Q: What does DFT (r2SCAN) give for CsRbZrF6 [#216]?
A: The V/N is 20.6 Å³/atom.

Task: estimate the DFT (r2SCAN) result for LiBH4 [P63].
Answer: enthalpy of formation -0.34 eV atom⁻¹
In experiments on LiBH4 (Pnma), the formation enthalpy is -45 kcal/mol (298 K).

Task: estimate the DFT (PBE) result for CaNb2B6 [P6/mmm].
Answer: enthalpy of formation -0.62 eV atom⁻¹

Q: What does r2SCAN+U give for NaMgFeF6 [#163] (gap: HSE06, wavelength: 589, thickness: 500)?
A: The computed Kane parameter Ep for the transition across the lowest direct bandgap is 0.00 eV.

Task: estimate the rev-vdW-DF2 result for AlZrO2N [P3m1].
Answer: V/N 12.2 Å³/atom

Q: What does DFT (PBE) give for Rb2Au3Tl [#51]?
A: The density is 8.57 g cm⁻³, the energy relative to competing phases is -24 meV atom⁻¹, the atomisation energy per atom is 2.40 eV atom⁻¹ and the electronic density of states at the Fermi level N(EF) is 0.11 per eV per atom.

Task: estimate the G0W0 from r2SCAN result for CaMg2N2 (calcium magnesium nitride) [#164] (start: r²SCAN).
Answer: minimum over k of Ec(k) − Ev(k) in r2SCAN-based G0W0 3.82 eV and difference between the direct and fundamental band gaps (G0W0 from r2SCAN) 0.00 eV
Measurements on it find a band gap of 3.25 eV (powder, optical reflectance).

Task: estimate the r2SCAN+rVV10 result for FeAlBr6 [#146].
Answer: reaction energy for loss of bromine as a solid 0.58 eV per Br atom and mass fraction released as Br in the first step 5.7 %

Task: estimate the DFT (PBE) result for double perovskite La2MnCrO6.
Answer: total magnetic moment per atom 0.10 μB per atom

Q: What does G0W0 from HSE06 give for AgMnF3 [#63] (start: HSE06)?
A: The G₀W₀(HSE06) fundamental gap is 4.52 eV, the smallest same-spin direct gap from G0W0 on top of HSE06 is 4.56 eV, the CBM exchange splitting (G0W0, HSE06 starting point) is 0.00 eV and the VBM spin splitting (G0W0, HSE06 starting point) is 0.00 eV.

Q: What does r2SCAN+U give for thortveitite-type manganese pyrovanadate?
A: The enthalpy of formation is -2.33 eV atom⁻¹.

Task: estimate the optB86b-vdW result for CaThPt2Sb2 [#115].
Answer: density 9.90 g cm⁻³ and energy relative to competing phases 54 meV atom⁻¹